Simulation summary

According to AM05, cubic RuPtCuAl (F-43m, cubic) has a calculated energy band gap of 0.00 eV.

At the PBEsol level, tetragonal Nb5W4Co (P4/mmm, tetragonal) shows a calculated energy band gap of 0.00 eV.

At the GW (G0W0 from r2SCAN) level, rhombohedral KPF6 (R-3, rhombohedral) (+3.6% shear deformation between [0001] and [11-20]) (remark: doubtful: the cell may not be fully relaxed) shows a calculated energy band gap of 12.69 eV.

According to revTPSS, C2H7ClN4O5 (P21/c) (at 6 GPa) has a calculated energy band gap of 5.01 eV.

At the SCAN level, monoclinic Sn4S2OSe3Te2 (Pm, monoclinic) shows a calculated energy band gap of 0.00 eV.

According to SCAN+rVV10, tetragonal SrMnSb2 (P4/nmm, tetragonal) ((001)-plane biaxial strain: +1.5%, cell clamped out of plane) has a calculated energy band gap of 0.00 eV.

At the HSE06 level, monoclinic Ge2ZrF8 (C2/m, monoclinic) (+0.5% [010] uniaxial strain) shows a calculated energy band gap of 5.56 eV.

Measurements on BaCu2SiSe4 (P3221) find a band gap of 2.62 eV (powder). According to LDA, orthorhombic BaCu2SiSe4 (I222, orthorhombic) has a calculated energy band gap of 0.76 eV.